DFT-PBE run on SnO2, sheet finished: mean distance to the nearest neighbour = 2.123 Å, height between the outermost atoms = 2.027 Å, lattice constant a = 3.232 Å, mean distance from the Sn site to its 6 nearest neighbours = 2.123 Å
DFT-PBE run on β-Si₃N₄ finished: elastic Debye temperature = 933.5 K [expt.: Si3N4 (phase not stated): Debye temperature 1248 K]
DFT-PBEsol run on WAsBr, isolated sheet, ε_biax = +1% in plane (remark: doubtful) finished: electron affinity = 5.11 eV
DFT (LDA) run on Ni₃Au₃Sn₂ (Pm) finished: density of states within about 0.2 eV of the Fermi level = 0.481 states/eV per atom
PET-MAD-S 1.6 (machine-learned potential) run on Ta2O5 (Cmmm), at 2.5 GPa finished: volume = 13.6 Å³/atom [expt.: Ta2O5 (Pmmm) at ambient pressure: volume 12.73 Å³/atom (diffraction)]
DFT (LDA) run on Pb₂HgZnS₄ (Cm) (remark: doubtful: it includes the strain energy of another functional's geometry) finished: formation energy = -0.48 eV/atom
DFT-PBE run on InVC2 (P3m1), P3m1 order with 10% unlike pairs (remark: doubtful: a label or description may not fit the structure that was computed) finished: formation energy = 0.65 eV/atom
DFT-PBE run on In₃Al₂P₂Sb₃ (Imm2) finished: density = 4.655 g/cm³, mean distance to the nearest neighbour = 2.632 Å, lattice constant a = 4.371 Å, lattice constant b = 4.371 Å, lattice constant c = 30.83 Å, mean distance from the P site to its 4 nearest neighbours = 2.549 Å
DFT (LDA) run on In₃Ga₃N₄Sb₂ (P3m1) (remark: doubtful: it includes the strain energy of another functional's geometry) finished: formation energy = -0.21 eV/atom
MACE-MPA-0+D3(BJ) (machine-learned potential) run on ordered MoSe₁.₅Te₀.₅ (P3m1), ε_biax = -2.25% in the (0001) plane finished: volume = 20.7 Å³/atom
TPSS run on ordered Si₂.₅Ge₀.₅N₄ (Pm), ε_biax = -1.5% in the (001) plane finished: computed band gap = 4.38 eV
PET-OMat-S (machine-learned potential) run on Pt₄Bi₇Sb (R3), ε_biax = +0.8% in the (0001) plane finished: volume = 26.4 Å³/atom
PBE+D3 run on NaTlSb₂Se₄ (C2/m) finished: volume = 27.5 Å³/atom
HSE06@PBE run on Al2SeS (P-6m2), +0.8% biaxial strain in the (0001) plane finished: computed smallest direct gap = 3.096 eV
GFN1-xTB (tight binding) run on Zr₂WMoS₈ (P3m1), external pressure of 3 GPa (remark: doubtful: it relaxed to a cell whose proportions differ from the given one's by over 8%) finished: volume = 18.3 Å³/atom
PBE+D3(BJ) run on 1T-NiTe2 (P-3m1), -2% biaxial strain in the (0001) plane (remark: doubtful: the average over energy may be far from the value at the Fermi level itself, and can even change the other way) finished: density of states within about 0.2 eV of the Fermi level = 0.552 states/eV per atom
PW91+SOC run on B2 PdMn (Pm-3m), +3% biaxial strain in the (110) plane finished: density of states within about 0.4 eV of the Fermi level = 0.582 states/eV per atom, largest spin moment on one atom = 3.862 μB [expt.: unstrained PdMn (CuAuI type, P4/mmm): ordered moment 4.4 μB (for Mn, 298 K, neutron diffraction)]
DFT-PBE run on Ge3Si5C4 (Pm), at 5 GPa finished: density of states within about 0.4 eV of the Fermi level = 0.177 states/eV per atom
DFT-PBEsol run on La₂PdCuSb₄ (P4̄m2), ε_biax = -1.5% in the (001) plane finished: lattice constant a = 4.350 Å, lattice constant c = 10.20 Å, density = 8.040 g/cm³, mean distance to the nearest neighbour = 2.907 Å, shortest distance from Cu to its first shell of neighbours = 2.658 Å, longest distance from Cu to its first shell of neighbours = 2.658 Å
PBEsol+SOC run on NaTl-type LiGa, in the LiAl lattice finished: mean Fermi velocity = 6.279 10⁵ m/s
DFT-r2SCAN run on BeHg3Zn2Te6 (Cm) finished: mean distance from the Te site to its first shell of neighbours = 2.711 Å
DFT-r2SCAN run on TiSiO4 (Cmmm) finished: transverse speed of sound in a polycrystal = 6.147 km/s, elastic Debye temperature = 973.6 K
DFT-PBEsol run on rutile WO₂ (P4₂/mnm), ε_biax = -1% in the (110) plane finished: density of states within about 0.2 eV of the Fermi level = 0.228 states/eV per atom, mean in-plane stress, positive in tension = -8.483 GPa
GFN1-xTB (tight binding) run on SiC (R-3m) finished: lowest optical phonon at the zone centre (negative if imaginary) = 202.3 cm⁻¹
DFT-PBEsol run on cristobalite-like BPO₄, +2.25% biaxial strain in (001), no Poisson relaxation finished: lowest optical phonon at the zone centre (negative if imaginary) = 208.6 cm⁻¹
DFT-PBE run on Sc2InN3 (I4/mmm) finished: formation energy = -1.14 eV/atom
DFT-PBEsol run on AlSb, isolated sheet, +0.75% in-plane uniaxial strain perpendicular to the shortest lattice vector finished: density of states within about 0.2 eV of the Fermi level = 0.479 states/eV per atom, energy relative to the unstrained cell = -0.721 meV/atom, uniaxial stress, positive in tension = -0.277 N/m
DFT-PBE run on orthorhombic CaCl₂ (Pnnm), ε_biax = +2.4% in the (010) plane finished: longest distance from Cl to its first shell of neighbours = 2.784 Å, strain normal to the (010) plane = -3.643 %
DFT-PBEsol run on Tl₃AsS₃ (R3m) finished: hole mass (harmonic mean over directions) = 0.369 m_e
DFT-r2SCAN run on Fe₂PdMn (P3m1), ε_biax = +2% in the (0001) plane (remark: not the ground state) finished: density of states within about 0.2 eV of the Fermi level = 0.875 states/eV per atom, mean Fermi velocity = 2.802 10⁵ m/s, spin polarisation near the Fermi level = -66.68 %, largest spin moment on one atom = 3.450 μB
DFT-PBEsol run on Pt₃Zn₃AlSn (Amm2) (remark: doubtful: it includes the strain energy of another functional's geometry) finished: formation energy = -0.42 eV/atom
DFT-PBE run on BaCo₂As₄ (Fddd) finished: volume = 21.4 Å³/atom